Computed values

DFT-r2SCAN predicts that InAgS2 in P3m1 has a calculated Eg^dir of 1.48 eV. In the lab, InAgS2 (chalcopyrite, I-42d) shows a band gap of 1.9 eV. the learned potential PET-OMATPES, at its own relaxed structure and not DFT's predicts that Ni4Mn3Sc20 in P-6m2 has a V0 (MLIP-relaxed structure) of 20.91 Å^3/atom, a formation energy ΔEf with structures relaxed and evaluated by a machine-learned interatomic potential of -0.172 eV/atom and a formation energy with respect to competing phases, with relaxations and energies from the same ML interatomic potential of 9 meV per atom. r²SCAN+rVV10 predicts that CoTa2S6 in P-1 has a crystal density of 5.48 g/cm3, a formation energy with respect to competing phases of 69 meV per atom and a cohesive energy of 5.37 eV/atom. r²SCAN+U+rVV10 predicts that Ga2SnVO4 in P3 has a crystal density of 6.01 g/cm3, a formation energy with respect to competing phases of 87 meV per atom and a DOS at the Fermi level of 0.07 per eV per atom. DFT-r2SCAN gives CuNiV2 in P21/m a V/N of 12 Å^3/atom. DFT-r2SCAN predicts that ZnFeMn2NbZr in C2/m has a crystal density of 7.54 g/cm3, a cohesive energy of 4.21 eV/atom and a DOS at the Fermi level of 0.858 per eV per atom. DFT-r2SCAN gives C54 TiGe2 in Fddd (spin polarisation off) a crystal density of 6.76 g/cm3, a cohesive energy of 4.54 eV/atom and a DOS at the Fermi level of 0.33 per eV per atom. As measured, TiGe2 (TiSi2 type, Fddd) has a density of 6.69 g/cm³ (X-ray). PBE0 predicts that AlLiCl4 in P21/c has an electrochemical window width versus lithium of 2.54 V. r²SCAN+rVV10 predicts that MoO2 in P63/mmc has a shear modulus μ of 62 GPa and a Young's modulus of 156 GPa. r²SCANh gives BaPoO3 in Imma a calculated Eg^dir of 0.41 eV, a crystal density of 7.78 g/cm3 and a formation energy with respect to competing phases of -20 meV per atom. isotropic Eliashberg theory in PBEsol predicts that CuBi in Pmma has an isotropic Migdal–Eliashberg critical temperature of 0.9 K. Experimentally, CuBi (phase not stated) has a superconducting temperature of 2.2 K (unstable phase). DFT-r2SCAN gives RuTa in P2/m a formation energy of -0.4 eV/atom. r²SCAN+U gives NiMg2LiO4 in C2/m a V/N of 9 Å^3/atom. DFT-r2SCAN predicts that CsBePO3F2 in P213 has a V/N of 16 Å^3/atom. DFT-r2SCAN predicts that CoMn3Ge in P213 has a shear modulus μ of 67 GPa and a Young's modulus of 169 GPa. r²SCAN+rVV10 predicts that Ta2IrO7 in Pnma has a formation energy of -2.4 eV/atom. DFT-r2SCAN predicts that IrHg3O6 in C2/c has a shear modulus μ of 22 GPa and a Young's modulus of 58 GPa. r²SCAN+rVV10 gives RhSiSb in P21 (no spin) a formation energy of -0.5 eV/atom. DFT-r2SCAN predicts that Sc2CO in P63mc has a total magnetic moment per atom of 0.0 μB/atom. DFT-HSE06 gives Sr2LaTaO6 in P21 a calculated bandgap of 5.8 eV. the relaxation of a second structure type (r²SCAN) gives GaPtMg in P63/mmc a calculated Kohn–Sham gap change on transformation to the half-Heusler phase of 0.00 eV and a volume change on transformation to the half-Heusler structure of 14.4 %. DFT-r2SCAN gives TiPbO3 in Pbcm a total magnetic moment per atom of 0.0 μB/atom. DFT-r2SCAN gives LiMgH3 in R3c a calculated bandgap of 4.7 eV. r²SCAN+rVV10 predicts that Bi3O2SeSCl in P4/nmm has a crystal density of 7.89 g/cm3, a formation energy with respect to competing phases of 17 meV per atom and a cohesive energy of 3.59 eV/atom. DFT-r2SCAN predicts that Sc3SrAs3 in C2/m has a V/N of 24 Å^3/atom. DFT-r2SCAN gives Co2MnP in Fm-3m a formation energy of -0.3 eV/atom. r²SCAN+rVV10 predicts that TaSnGaS5 in P-3 has a formation energy of -0.8 eV/atom. r²SCAN+rVV10 gives PtBiLaO5 in Cc (spin polarisation off) a V/N of 14 Å^3/atom. r²SCAN+U+rVV10 predicts that Ta3FeO6F6 in R-3 has a V/N of 14 Å^3/atom. r²SCAN+rVV10 gives In2Zn2S5 in P21/c (spin polarisation off) a V/N of 22 Å^3/atom. When In2Zn2S5 (R3m) is measured, the volume is 22.00 Å³/atom (diffraction). r²SCAN+D4 gives GeBi2Po2Te2 in R-3m a V/N of 34 Å^3/atom. r²SCAN+U+rVV10 predicts that Sn2NiO5 in P-1 has a calculated Eg^dir of 1.90 eV.